First-principles data

## crocoite (PbCrO4)
LAK results
cell length a: 6.919 Å
b lattice parameter: 7.499 Å
lattice parameter c: 8.881 Å
lattice parameter β: 127.79 deg
measured: b = 7.41, c = 6.779 Å (monazite-type monoclinic, 300 K, P21/n setting, powder XRD, on the paper's own axes)

## Cu3SbSe4 in No. 121
rVV10 results
cell length a: 5.765 Å
lattice parameter c: 11.513 Å
measured: a = 5.654, c = 11.256 Å (298 K)

## hcp Gd
PBE results
spin moment of gadolinium: 7.26 Bohr magnetons
measured: ordered moment 6.44 μB (single crystal, for Gd, local 4f moment by spin density integration, below saturation at unstated measurement temperature, excludes conduction electron polarization, polarized neutron diffraction)

## rock-salt AgBr in Fm-3m, on the r2SCAN structure
r2SCAN with independent particles and G0W0's gap results
ε_∞: 4.85
measured: electronic permittivity 4.6 (from n squared)